DFT results

With r2SCAN, we obtain for Ca₂AuZn₂As₃ (P6₃/mmc, No. 194) a lattice constant a of 4.290 Å and a c-axis lattice parameter of 21.86 Å.

Calculations on the Ag₂Cu₅ (100) surface (I4/mmm, No. 139) (6.9 Å thick film) with r2SCAN yield a workfunction of 4.21 eV.

Calculations on a substitutional vanadium impurity at the Ga site (site 2 of 2) in 3R-GaSe (doped with 7.14% vanadium) with B3LYP yield a calculated widest band gap in the vicinity of the Fermi level of 2.239 eV, a calculated occupied-unoccupied gap of 2.239 eV, a M_tot per cell of 2 μB and a maximum local spin moment of 1.935 μB. In experiments on undoped GaSe (R3m), the band gap is 2.0 eV.

With SevenNet-l3i5 (machine-learned potential), we obtain for K₂HfH₄F₂ (Amm2, No. 38) a G_VRH of 16.82 GPa, a Young's modulus (Voigt–Reuss–Hill average) of 43.41 GPa, a maximum phonon frequency at Γ (simulation cell) of 1546 cm-1, a Poisson's ratio (Voigt–Reuss–Hill average) of 0.290, a longitudinal sound velocity vl (polycrystalline) of 3.772 km s⁻¹ and an aggregate shear-wave velocity VS of 2.051 km s⁻¹.

Calculations on a neutral Se monovacancy in Sc₁₀As₃Se₃ (P-62m, No. 189) (32-site supercell, all Δμ = 0 relative to the elemental phases) with PET-OMat-S (machine-learned potential) yield a formation energy E_f of 3.88 eV.

Calculations on a neutral Cu monovacancy (site 3 of 3) in Sc₃Cu₂Zn (P-3m1, No. 164) (supercell size: 36 atoms) with r2SCAN yield a mean outward displacement of first-shell atoms from the defect site of 0.015 Å and a largest displacement of a host atom of 0.079 Å.

With MS1, we obtain for a neutral C interstitial defect in MnFeHfSi₂ (I-4m2, No. 119) (supercell size: 25 atoms) a density of electronic states g(E) within roughly 0.4 eV on either side of the Fermi level of 0.484 states/eV per atom, a spin polarisation of the electronic states near the Fermi level of -20.54 %, a M_tot per cell of 18.58 μB and a maximum local spin moment of 2.563 μB.

With r2SCAN, we obtain for the Ti₃MoRh₂ (110) surface (P4/mmm, No. 123) (8.8 Å thick film) a surface formation energy of 2.24 J m⁻².

With HSE06, we obtain for V2Pd (P4/nmm) a cell volume per atom of 13.7 Å3/atom.

With HSE06, we obtain for the KScS₂ (11-20) surface (R-3m, No. 166) (3.8 Å thick film) a ⟨dNN⟩ of 2.636 Å, a film thickness t from the outermost nuclear positions of 2.454 Å and a separation of the closest pair of atoms of 2.438 Å.

With r2SCAN, we obtain for FeRh₄Si₂ (R-3m, No. 166) a density of electronic states g(E) within roughly 0.2 eV on either side of the Fermi level of 0.289 states/eV per atom, a spin polarisation of the electronic states near the Fermi level of 2.29 % and a maximum local spin moment of 3.260 μB.

Calculations on the Pd₇CuAs₂ (100) surface (I4/mmm, No. 139) (4.0 Å thick film) with r2SCAN yield a calculated band gap Eg of 0.00 eV.